Q: What does PBE+U give for Ag2ZnMn3O8 (silver zinc manganese oxide) in R-3m?
A: The average volume per atom is 11.8 Å^3/atom.

Task: estimate the DFT (PBEsol) result for ThIr2Si2 (thorium iridium silicide) in P4/nmm ((001) in-plane biaxial strain of +1.5%).
Answer: lowest optical phonon frequency at Γ (imaginary shown as negative) 76.58 1/cm

Task: estimate the DFT (PBEsol) result for Nb6GaSn in Pm-3 (remark: doubtful: it includes the strain energy of another functional's geometry).
Answer: E_form -0.19 eV per atom

Q: What does PET-OMAD-S (machine-learned potential) give for TaP (tantalum phosphide) in I41md ([100], [001] shear strain component = +3.38%) (remark: without LO-TO splitting)?
A: The highest-frequency Γ mode without LO–TO splitting is 401 1/cm.
Experimentally, unstrained TaP (I41md) has a highest zone-centre phonon of 411 cm⁻¹ (single crystal, Raman at room temperature).

Q: What does DFT-LDA give for half-Heusler ScPtSb in F-43m?
A: The elastic stiffness coefficient c44 is 69.74 GPa, the Voigt-Reuss-Hill Poisson ratio ν_VRH is 0.303, the v_L (polycrystal) is 4.696 km/s, the speed of sound (shear waves, polycrystal) is 2.497 km/s and the elastic Debye temperature θ_D is 303.2 K.

Q: What does HSE06@PBE give for cubic CsPbBr3 in Pm-3m (at 2 GPa)?
A: The calculated E_g (direct) is 1.825 eV.

Q: What does DFT (PBEsol) give for orthorhombic ZnSiN2 (uniaxially strained by +0.75% along [100])?
A: The static ε_r is 9.7.

Q: What does DFT (PBE) give for TaNbTiSi6 (tantalum niobium titanium silicide) in P2?
A: The average distance from the Ti site to its 10 nearest neighbors is 2.692 Å.

Q: What does MACE-MPA-0+D3(BJ) (machine-learned potential) give for TiSiN2O in Cc (+2.4% biaxial strain in the (001) plane) (remark: doubtful: it relaxed to a cell whose proportions differ from the given one's by over 8%; without LO-TO splitting)?
A: The highest-frequency Γ mode without LO–TO splitting is 863 1/cm.

Task: estimate the DFT (PBEsol) result for LN-type ZnSnO3 (uniaxially strained by -2% along [11-20]).
Answer: calculated energy gap 1.18 eV
Experiment gives unstrained ZnSnO3 (R3c) a band gap of 3.4 eV.

Q: What does DFT (PBE) give for TaNbC2 (tantalum niobium carbide) in P-6m2?
A: The density of electronic states g(E) within roughly 0.2 eV on either side of the Fermi level is 0.217 states/eV per atom.

Task: estimate the HSE06 hybrid DFT result for GeSi2O6 in C222.
Answer: calculated E_g (direct) 6.234 eV

Task: estimate the HSE06 hybrid DFT result for an atomically thin sheet of LuNbN2Br2 (same cell size and shape as ScNbN2Br2).
Answer: calculated E_g (direct) 1.704 eV

Q: What does DFT (PBEsol) give for Sc2O2Se in I4/mmm (at p = 10 GPa)?
A: The volumetric change is -7.779 %.

Task: estimate the r2SCAN meta-GGA result for In3As2Sb in P1 (+0.75% biaxial strain in the (010) plane).
Answer: energy difference ΔE with respect to the unstrained lattice 1.100 meV/atom and mean biaxial stress (tension positive) 0.769 GPa

Q: What does PW91 give for Hf4AgZnAl6 intermetallic in C2/m ([010], [100] shear strain component = +4.5%)?
A: The density of electronic states g(E) within roughly 0.4 eV on either side of the Fermi level is 0.565 states/eV per atom.

Task: estimate the WC result for NaNdZr2O6 (sodium neodymium zirconium oxide) in Fm-3m (at p = 20 GPa).
Answer: density of electronic states g(E) within roughly 0.2 eV on either side of the Fermi level 0.795 states/eV per atom, electron spin polarization in an energy window around E_F 97.58 % and highest spin moment of any atom 3.073 μ_B

Task: estimate the DFT (PBEsol) result for monoclinic NiP2 (+1.6% biaxial (100) strain at constant perpendicular cell length) (remark: doubtful: the k-points may have missed a band edge, or a crossing of bands).
Answer: electron band mass 0.85 m_e

Task: estimate the DFT (PBEsol) result for VN (vanadium nitride) in P63mc (same cell size and shape as MoN).
Answer: avg. NN distance r_NN 2.132 Å and average distance from the V site to its 6 nearest neighbors 2.161 Å

Q: What does rev-vdW-DF2 give for AlB3N4 in Pm (uniaxially strained by +2% along [100])?
A: The harmonic mean of the directional hole effective masses is 0.944 m_e, the energy difference ΔE with respect to the unstrained lattice is 3.532 meV/atom and the uniaxial tensile stress (negative in compression) is 7.765 GPa.

Task: estimate the r2SCAN meta-GGA result for GaAlP2 (gallium aluminum phosphide) in P3m1 (remark: doubtful: it includes the strain energy of another functional's geometry).
Answer: E_form -0.62 eV per atom

Task: estimate the r2SCAN meta-GGA result for W3MoIr2Cu2 intermetallic in Pm.
Answer: shortest Cu nearest-neighbour distance 2.677 Å and first-shell Cu bond distance (max.) 2.822 Å

Task: estimate the CHGNet 0.3.0 (machine-learned potential) result for La8N4S3Se3 in Pm ((001) in-plane biaxial strain of -1.5%).
Answer: average volume per atom 25.5 Å^3/atom

Task: estimate the DFT-LDA result for Li2TlPb intermetallic in Fm-3m (remark: doubtful).
Answer: density of electronic states g(E) within roughly 0.2 eV on either side of the Fermi level 0.496 states/eV per atom and mean carrier speed at the Fermi energy 9.820 10⁵ m/s